Calculated properties

cubic perovskite yttrium monoaluminate in Pm-3m, cubic, under 5 GPa pressure / HSE06@PBE / calculated bandgap 4.75 eV
Fe2OSe in R-3m, rhombohedral / PBE+U / magnetic moment per atom 1.85 μ_B/atom
TiTaGe4 (titanium tantalum germanide) in F222, orthorhombic, biaxially strained by +0.5% in the (100) plane / DFT (PBE) / lattice parameter a 5.048 Å / unit cell dimension b 8.742 Å / c lattice constant 8.921 Å / crystallographic density Dx 8.761 g/cm3 / ⟨dNN⟩ 2.657 Å / shortest Ta nearest-neighbour distance 2.678 Å
wurtzite aluminium antimonide in P6_3mc, hexagonal / DFT (PBE) / frequency of the lowest Γ-point optical mode (negative values denote imaginary frequencies) 47.62 cm⁻¹
TiTaC2 (titanium tantalum carbide) in P4/mmm, tetragonal / PET-OMat-S (machine-learned potential) / volume 10.7 Å³ per atom
NbW6 intermetallic in Fmmm, orthorhombic, -2% strain applied along the [100] axis / LAK (remark: doubtful: the k-mesh, or the interpolation on it, may be too coarse) / average DOS within approximately ±0.2 eV of the Fermi level 0.358 states/eV per atom
Na2LiNi3O6 (sodium lithium nickel oxide) in P-1, triclinic, biaxially strained by -1.5% in the (010) plane / r2SCAN meta-GGA / average DOS within approximately ±0.4 eV of the Fermi level 0.171 states/eV per atom / spin polarisation near the Fermi level 99.81 % / maximum local spin moment 0.857 Bohr magnetons
lanthanum lutetium oxide in P3m1, trigonal / GW (G0W0 from PBE) (remark: doubtful: the result may have an error that comes from the set-up or the analysis) / calculated bandgap 5.34 eV; vs lab value: LaLuO3 (Pnma): optical gap = 5.6 eV (at an unstated temperature, on a single crystal)
Sr2PdO3 (strontium palladium oxide) in Immm, orthorhombic, biaxially strained by +2.4% in the (001) plane / DFT (PBE) / strain energy 10.39 meV/atom / mean biaxial stress (tension positive) 4.401 GPa
CdFeSe2 (cadmium iron selenide) in Cm, monoclinic, +1.5% shear deformation between [001] and [010] / DFT (PBEsol) (remark: doubtful) / average DOS within approximately ±0.4 eV of the Fermi level 0.744 states/eV per atom
monoclinic ZrO2 in P21/c, +2% biaxial strain in the (001) plane / DFT (PBEsol) / calculated min. direct gap 3.583 eV; vs lab value: unstrained ZrO2 (monoclinic, P21/c): smallest direct gap = 5.3 eV (electron energy loss spectroscopy)
indium mononitride, biaxially strained by +2.4% in the (0001) plane / DFT (PBEsol) (remark: without LO-TO splitting) / highest optical phonon frequency at Γ 532 cm⁻¹; vs lab value: InN (F-43m): highest zone-centre phonon = 457 cm⁻¹ (film, Raman scattering)
ordered MoSe0.5Te1.5 in P-6m2, hexagonal, -3% (0001) biaxial strain, out-of-plane dimension fixed / rev-vdW-DF2 (remark: doubtful) / strain energy 25.23 meV/atom
Nb4WSi5 (niobium tungsten silicide) in R-3m, rhombohedral / rev-vdW-DF2 (remark: doubtful: it includes the strain energy of another functional's geometry) / formation enthalpy -0.04 eV/atom
Th2Ga intermetallic in I4/mcm, tetragonal / DFT (PBEsol) / average DOS within approximately ±0.2 eV of the Fermi level 0.938 states/eV per atom
CeYCo4Si4 (cerium yttrium cobalt silicide) in C2/m, monoclinic, biaxially strained by -1% in the (001) plane / PET-OMat-S (machine-learned potential) / volume 14.7 Å³ per atom
LaYPt4Ga4 intermetallic in P4mm, tetragonal, under 12 GPa pressure / r2SCAN meta-GGA / volume 17.5 Å³ per atom
La2Mn2RhSi5 (lanthanum manganese rhodium silicide) in Ibam, orthorhombic / DFT (PBE) / magnetic moment per atom 0.41 μ_B/atom
MgCdHf2O6 (magnesium cadmium hafnium oxide) in R3, rhombohedral / DFT (PBEsol) / average electron effective mass 0.43 m_e
NiFe intermetallic in C2/c, monoclinic / MACE-MPA-0 (machine-learned potential) / volume 11.4 Å³ per atom; vs lab value: NiFe (P4/mmm): volume = 11.49 Å³/atom (diffraction)
Ba2YAg3O6 in P4/mmm / r2SCAN meta-GGA (remark: doubtful) / average DOS within approximately ±0.4 eV of the Fermi level 0.109 states/eV per atom
Li2PbWO6 (lithium lead tungsten oxide) in P4/m, tetragonal, at the lattice parameters of Li2TiWO6 / r2SCAN+rVV10 / calculated bandgap 1.26 eV
SrCdF4 (strontium cadmium fluoride) in R-3m, rhombohedral / PET-MAD-S 1.6 (machine-learned potential) / elastic tensor component C44 38.81 GPa / ν (Hill average) 0.348 / polycrystalline longitudinal elastic wave velocity vl 5.006 km s⁻¹ / speed of sound (shear waves, polycrystal) 2.419 km s⁻¹ / Debye characteristic temperature from elastic data 332.1 K
Sr3SnTi2O9 (strontium tin titanium oxide) in P-3m1, trigonal / MACE-MPA-0 (machine-learned potential) / bulk modulus 161 GPa
BC2N in P222_1, orthorhombic, biaxially strained by -2.4% in the (010) plane / GW (G0W0 from PBEsol) / calculated bandgap 3.53 eV; vs lab value: unstrained BC2N (phase not stated): band gap = 2.0 eV
TlO4Cl in F-43m, -1.5% biaxial strain in the (001) plane / DFT (PBE) / strain energy 0.805 meV/atom / mean biaxial stress (tension positive) -0.309 GPa
Pr2TiCoO6 (praseodymium titanium cobalt oxide) in Fm-3m, cubic / DFT (PBEsol) / average DOS within approximately ±0.2 eV of the Fermi level 1.917 states/eV per atom / spin polarisation near the Fermi level 83.49 % / maximum local spin moment 2.072 Bohr magnetons
barium monogermanide in Cmcm, orthorhombic, +2% strain applied along the [001] axis / DFT (PBE) / calculated bandgap 0.00 eV
SiPb in P6_3/mmc, hexagonal / r2SCAN meta-GGA / formation enthalpy 0.61 eV/atom
ordered Ge0.125Si0.875 in Pm, monoclinic / HSEsol / calculated bandgap 0.81 eV
MnFeB8 (manganese iron boride) in P2/m, monoclinic / rev-vdW-DF2 / magnetic moment per atom 0.04 μ_B/atom
Cs2RbPb3I9 (cesium rubidium lead iodide) in P-3m1, trigonal / r2SCAN meta-GGA / formation enthalpy -1.29 eV/atom